Simulation summary

Mo2Ti5C3N4 [Imm2], -3% biaxial strain in the (100) plane | DFT (PBEsol) | mean atomic volume 9.3 Å³ per atom
SnO2 (tin oxide) [P6_3mc], +1.5% biaxial strain in the (0001) plane | PBE+D3(BJ) | mean atomic volume 13.4 Å³ per atom; vs observed: unstrained SnO2 (P42/mnm): volume 11.92 Å³/atom (diffraction)
Mo2IrCu intermetallic [Pmm2], at 2 GPa | DFT (PBEsol) | distance from Ir to its farthest first-shell neighbor 2.786 Å | volumetric change -0.684 %
ordered Cd0.5Hg0.5Se [P3m1] | DFT (PBEsol) (remark: without LO-TO splitting) | highest optical phonon frequency at Γ 181 1/cm
YFe2 intermetallic [P6_3/mmc] | DFT (PBEsol) | ΔHf -0.07 eV atom⁻¹
beta-NaFeO2-type ZnGeN2, +2% biaxial strain in the (001) plane, other dimensions held | DFT (PBE) | calculated bandgap energy 1.48 eV; vs observed: unstrained ZnGeN2 (Pna21): band gap 3.2 eV
SrCeO3 [P3m1], +2.4% biaxial strain in the (0001) plane | DFT (PBE) | strain energy 11.32 meV/atom | mean in-plane stress (negative in compression) 4.801 GPa
rock salt RbH [Fm-3m], +1.5% biaxial strain in the (001) plane, other dimensions held | DFT (r2SCAN) | orientationally averaged effective hole mass (harmonic average) 0.965 mₑ
dyscrasite (Ag3Sb) [Pmm2], +1.6% uniaxial strain along [100], other dimensions held | DFT-LDA | average DOS within approximately ±0.2 eV of the Fermi level 0.270 states/eV per atom | average electron speed at the Fermi level 9.366 10⁵ m/s | strain energy 2.079 meV/atom | uniaxial normal stress (compression negative) 2.076 GPa
zinc blende MgSe [F-43m] | AM05 | ΔHf -1.21 eV atom⁻¹; vs observed: MgSe (phase not stated): formation enthalpy -272.9 kJ/mol
L10 NiPd | DFT (r2SCAN) | polycrystalline longitudinal sound velocity 5.328 km/s | shear sound speed (polycrystalline) 2.700 km/s | Debye characteristic temperature from elastic data 383.8 K
CuCd2GaS4 (copper cadmium gallium sulfide) [I-42m] | DFT (r2SCAN) | lowest zone-centre optic mode frequency (negative when imaginary) 63.86 1/cm
Sr2HfRuO6 (strontium hafnium ruthenium oxide) [I4/m] | DFT (PBEsol) | net spin moment 0.20 μB/atom
corundum-type Ga2O3, +2% uniaxial strain along [0001], other dimensions held | PW91 | calculated Eg (direct) 2.768 eV; vs observed: unstrained Ga2O3 (α (corundum), R-3c): smallest direct gap 5.3 eV
Pb2SnS2Se [Imm2], +2% uniaxial strain along [100], other dimensions held | DFT (PBEsol) | average nearest-neighbor distance 2.936 Å | minimum distance from Pb to its nearest neighbors 2.939 Å
B1 CdSe | DFT (PBEsol) | average electron speed at the Fermi level 4.367 10⁵ m/s | G_Hill 30.35 GPa | Hill-averaged Young's modulus 79.73 GPa | elastic stiffness coefficient c11 124.6 GPa | elastic stiffness coefficient c12 44.72 GPa | elastic stiffness coefficient c44 25.22 GPa; vs observed: CdSe (P63mc): shear modulus 15.29 GPa (polycrystal, 295 K, from pulse-echo speeds of sound), Young's modulus 50 GPa
InBAs2 [P3m1] | HSE03 | calculated bandgap energy 0.00 eV
InAl2GaO6 [R3], +3% biaxial strain in the (0001) plane | DFT (PBE) | εzz (z normal to the (0001) plane) -1.797 %
Au2CuInSb [P3m1] | SCAN | average DOS within approximately ±0.2 eV of the Fermi level 0.327 states/eV per atom
BaSrO2 [R-3m] | DFT (r2SCAN) | me* 0.52 mₑ
Ru3HgC (ruthenium mercury carbide) [Pm-3m] | DFT (PBE) | average DOS within approximately ±0.2 eV of the Fermi level 1.279 states/eV per atom
MgCdZnSe3 (magnesium cadmium zinc selenide) [P3m1] | PET-OMAD-S+D3(BJ) (machine-learned potential) (remark: without LO-TO splitting) | highest optical phonon frequency at Γ 331 1/cm
ZrMoCoSi2 (zirconium molybdenum cobalt silicide) [I-4m2], -0.5% biaxial strain in the (001) plane | DFT (PBEsol) | mean atomic volume 14.8 Å³ per atom
TiMoPt2Ni2 intermetallic [C2/m], +2% biaxial strain in the (001) plane, other dimensions held | DFT (PBE) | calculated bandgap energy 0.00 eV